Computed values

When Ba₂SmInTe₅ (Cmc2₁, orthorhombic) is calculated with AM05, the formation enthalpy is -1.29 eV per atom.

We ran r²SCAN on B1 KBr and found that its rigidity modulus μ of the isotropic aggregate is 8.68 GPa, its c11 is 38.8 GPa and its c33 is 38.8 GPa. Measurements on KBr (Fm-3m) find a shear modulus of 7.86 GPa (NaCl structure, polycrystal, 298 K, Voigt-Reuss-Hill average of single-crystal constants, from single-crystal elastic constants) and a C11 of 34.6 GPa (adiabatic).

We ran HSEsol on type-a KCuF₃ and found that its calculated bandgap is 4.34 eV.

We ran SCAN on CsCl-type YMg and found that its bulk elastic modulus is 45 GPa. When YMg (Pm-3m) is measured, the bulk modulus is 42 GPa (Voigt average from measured stiffnesses).

When monoclinic ZrO₂ is calculated with optB88-vdW, the bulk elastic modulus is 172 GPa. Experiment gives it a bulk modulus of 187 GPa (single crystal, average of single-crystal elastic constants from Brillouin scattering).

We ran AM05 on spinel CuRh2S4 (Fd-3m) and found that its longitudinal sound speed cl is 5.43 km s⁻¹, its transverse sound speed cT is 2.48 km s⁻¹ and its Debye temperature is 326 K.

We ran revPBE on tetragonal ZrAl₃ and found that its unit cell dimension a is 4.035 Å and its unit-cell edge length c is 17.411 Å. Measurements on it find a = 4.01, c = 17.32 Å (tetragonal).

We ran PBE0 on CaZn₂P₂ (P3̄m1, trigonal) and found that its formation enthalpy is -0.82 eV per atom.